Formula  Space group  System  Theory  Remark  Result  expt.
Mg2AlIn  P2/m  neutral missing aluminum atom, 32-atom host supercell, chemical potentials taken from the elemental phases  PET-OMat-S (machine-learned potential)  -  formation enthalpy 0.45 eV  -
GeSiO4  I-4  neutral missing silicon atom, 30-atom host supercell, chemical potentials taken from the elemental phases  TPSS  doubtful: it includes the strain energy of another functional's geometry  formation enthalpy 12.00 eV  -
GeSb2Se4  R3m  sheet, 1 layer  rev-vdW-DF2  -  average nearest-neighbor distance ⟨dNN⟩ 2.784 Å; thickness d from the bottommost to the topmost atom 10.55 Å; a-axis lattice constant 3.989 Å  -
AlBN2(010)  Cm  6.7 Å thick layer  MACE-MPA-0 (machine-learned potential)  -  specific surface energy 1.70 J m⁻²  -
TiTaGeSi3(100)  C2  8.4 Å thick layer  AM05  -  E_vac − EF 4.17 eV  -
Si2CGe  Pmn21  -  DFT-LDA  -  DOS near EF (about ±0.2 eV) 0.132 states/eV per atom  -
SbAs2P  Pm  -  SCAN  -  DOS near EF (about ±0.4 eV) 0.185 states/eV per atom  -
CoNi2Fe  P4/mmm  -  PET-OMat-S (machine-learned potential)  -  average volume per atom 11.0 Å3/atom  -
Pb2HfTiO6  Pmm2  Fe substituting for Ti, 1 in 4  DFT (PBEsol)  -  M_tot per cell 4 μB; highest spin magnetic moment among all atomic sites 2.689 μB  -
Sc3In2N5  I4/mmm  -  SevenNet-l3i5 (machine-learned potential)  -  average volume per atom 12.1 Å3/atom  -
Zr3C2  R-3c  (0001) surface, 8.0 Å film  vdW-DF-C09  doubtful: it includes the strain energy of another functional's geometry  specific surface energy 1.51 J m⁻²  -
ZnCdIn4O8  F-43m  -  DFT-LDA  doubtful  hole effective mass (harmonic mean over directions) 4.032 m0  -
CaMg2I6  C2/m  sheet, 2 layers  PBE+D3(BJ)  -  E_vac − E_CBM 2.78 eV  -
Sn2GeSi  R3m  neutral Sn vacancy (next to 1 Si and 3 Sn), 28-atom cell  DFT (PBE)  -  DOS near EF (about ±0.4 eV) 0.270 states/eV per atom  -
Al3InSb4  P-43m  -  HSE06+D3(BJ)  -  theoretical E_gap 1.50 eV  -
ScGaO3  R3c  (11-20) surface, 7.7 Å film  r2SCAN meta-GGA  doubtful: it includes the strain energy of another functional's geometry  specific surface energy 1.49 J m⁻²  -
SnGeSe4  P2/m  As substituting for Se (next to 2 Ge and 1 Sn), 1 in 16  r2SCAN meta-GGA  doubtful: it includes the strain energy of another functional's geometry  energy of substitution 1.37 eV  -
AlCl3 (aluminium trichloride)  C2/m  two-dimensional (2D) nanosheet, 1-layer slab  PBE+D3(BJ)  -  E_vac − E_CBM 2.39 eV  -
NbSe2 (niobium(IV) selenide)  P63/mmc  two-dimensional (2D) nanosheet, 1-layer slab  PBE+D3(BJ)  -  formation enthalpy -0.70 eV atom⁻¹  -
Pb6S5Se(110)  P2/m  7.4 Å thick layer  MACE-MPA-0 (machine-learned potential)  -  specific surface energy 0.29 J m⁻²  -
Pb2SSe  P2/m  -  DFT (PBEsol)  doubtful: the gap is so narrow that the bands may be crossed or inverted  theoretical smallest valence-to-conduction band gap at the same k-point 0.147 eV  PbS0.5Se0.5 (alloy, Fm-3m): band gap = 0.33 eV (300 K)
ScSb (scandium monoantimonide)  -  (001) thin film, ~12 Å thick, outermost Sc replaced by Y  DFT (PBE)  -  average nearest-neighbor distance ⟨dNN⟩ 2.956 Å; thickness d from the bottommost to the topmost atom 9.438 Å; distance from a substituent to the closest unsubstituted atom of the slab 2.962 Å  -
As2Se3 (diarsenic triselenide)  C2/m  neutral missing selenium atom (site 1 of 3), 30-site supercell, μ_As at the As-rich limit  PBE+D3(BJ)  -  formation enthalpy 1.37 eV  -
VTaO4(100)  Cmmm  6.6 Å thick layer  DFT (PBE)  -  DOS near EF (about ±0.2 eV) 0.288 states/eV per atom; spin polarization near the Fermi level 47.96 %; highest spin magnetic moment among all atomic sites 1.563 μB  -